monoclinic NaBiO2 [C2/c] was studied in r2SCAN+rVV10, where its bulk modulus equals 54 GPa. hexagonal SrGa2 [P6/mmm] was studied in DFT (r2SCAN), where its bulk modulus equals 48 GPa. Within r2SCAN+rVV10, tetragonal CaHg2Bi [I4/mmm] is found to have a bulk modulus of 47 GPa. Within r2SCAN+rVV10, wurtsalt ZnZrN2 [P3m1] is found to have a bulk modulus of 197 GPa. orthorhombic LaCrO3 was studied in r2SCAN+rVV10, where its bulk modulus equals 192 GPa. Experiment gives it a bulk modulus of 188 GPa (high-pressure neutron powder diffraction at room temperature). ScTaO4 [I41md] was studied in DFT (r2SCAN), where its bulk modulus equals 213 GPa. Within DFT (r2SCAN), tetragonal Sr6Cd5 [I4/mmm] is found to have a bulk modulus of 24 GPa. tetragonal BaMn2Si2 [I4/mmm] was studied in DFT (r2SCAN), where its bulk modulus equals 62 GPa. Within DFT (r2SCAN), tetragonal TbTiSi [P4/nmm] is found to have a bulk modulus of 93 GPa. tetragonal BaMg2In2 [I4/mmm] was studied in DFT (r2SCAN), where its bulk modulus equals 37 GPa. Within DFT (r2SCAN), cubic Laves phase UIr2 is found to have a bulk modulus of 213 GPa. Within r2SCAN+U, trigonal CoSb2O6 [P-31m] is found to have a bulk modulus of 144 GPa. Within DFT (r2SCAN), monoclinic LiLa2SbO6 [P21/c] is found to have a bulk modulus of 98 GPa. SrBi16Ni7O48 [C2/m] was studied in r2SCAN+U, where its bulk modulus equals 144 GPa. orthorhombic Sc6GaSi2 [Immm] was studied in DFT (r2SCAN), where its bulk modulus equals 81 GPa. hexagonal WB4 [P63/mmc] was studied in DFT (r2SCAN), where its bulk modulus equals 305 GPa. In the lab, WB4 (hexagonal hP10, P63/mmc) shows a bulk modulus of 262.5 GPa (single crystal, 295 K, single-crystal X-ray diffraction under pressure to 54 GPa).